First-principles data

| Compound | Space group | Case | Theory | Remark | Result | measured |
|---|---|---|---|---|---|---|
| Au7Si2 | P-3m1 | - | PET-OMat-S (machine-learned potential) | - | elastic modulus C11 122.4 GPa; elastic modulus C12 149.1 GPa; elastic modulus C13 102.8 GPa; elastic modulus C33 108.0 GPa; elastic modulus C44 -0.81 GPa | - |
| CsHg | P1̄ | - | HSE06 | - | density of electronic states g(E) within roughly 0.2 eV on either side of the Fermi level 0.591 states/eV per atom; polycrystalline shear modulus in the Voigt-Reuss-Hill approximation 2.32 GPa; Hill Young's modulus EH 6.08 GPa; Voigt-Reuss-Hill Poisson ratio ν_VRH 0.311; aggregate compressional wave velocity VP 1.271 km s⁻¹; aggregate shear-wave velocity VS 0.665 km s⁻¹ | - |
| NiPd₂CuSn₄ | C2/m | +1.2% axial strain in the [001] direction | r²SCAN | - | a-axis lattice constant 12.79 Å; b-axis lattice constant 4.006 Å; cell length c 7.120 Å; ρ 8.863 g/cm3; average nearest-neighbour interatomic distance 2.605 Å; shortest Pd nearest-neighbour distance 2.606 Å | - |
| TiNb₃CrN₅ | Imm2 | - | WC | - | density of electronic states g(E) within roughly 0.2 eV on either side of the Fermi level 0.542 states/eV per atom; spin polarization around the Fermi energy 20.92 %; largest local spin magnetic moment μ_spin 2.563 μB | - |
| Sb₃Ga₃N₅As | P3m1 | - | optB88-vdW | - | density of electronic states g(E) within roughly 0.4 eV on either side of the Fermi level 0.233 states/eV per atom | - |
| K₂VBr₆ | Fm3̄m | antiferromagnetic order between adjacent (001) planes | PBEsol | - | magnetization M 0.00 Bohr magnetons per atom | - |
| Yb3PbC | Pm-3m | - | PBEsol | doubtful: the cell is unstable against strain in DFT | elastic modulus C11 36.40 GPa; elastic modulus C12 52.88 GPa; elastic modulus C44 27.06 GPa | - |
| C16H10O4S10 | P-1 | at 2 GPa | HSE06+D3(BJ) | - | cell volume per atom 11.7 Å^3/atom | C16H10O4S10 (P-1) at ambient pressure: volume 13.41 Å³/atom (110 K, diffraction) |
| Co₅CuTi₆ | Cmmm | - | MACE-MPA-0 (machine-learned potential) | - | cell volume per atom 13.4 Å^3/atom | - |
| Ta₂NbW₈ | C2/m | - | MACE-MPA-0 (machine-learned potential) | - | compression modulus 334 GPa | - |
| trirutile magnesium ditantalate | - | (001) in-plane biaxial strain of -4.5% | r²SCAN | - | cell volume per atom 10.7 Å^3/atom | unstrained MgTa2O6 (P42/mnm): volume 11.38 Å³/atom (diffraction) |
| C₂H₉N₄O₄P | Cc | - | optB88-vdW | - | calculated VBM–CBM gap 4.97 eV | - |
| MoFe₃B₄ | Pm | - | PBEsol+DMFT | - | long-time d-shell moment in the paramagnet (maximum over sites) 1.117 μB; max. instantaneous d moment 1.995 μB; QP mass enhancement 2.313 | - |
| V₄W | R3̄m | P = 3 GPa | r²SCAN | - | volume change -1.344 % | - |
| Sc2Ge3 | Immm | - | optB86b-vdW | doubtful: it includes the strain energy of another functional's geometry | formation energy -0.68 eV per atom | - |
| NbCo₂Ge | Fm3̄m | - | LDA | - | cell volume per atom 12.4 Å^3/atom | - |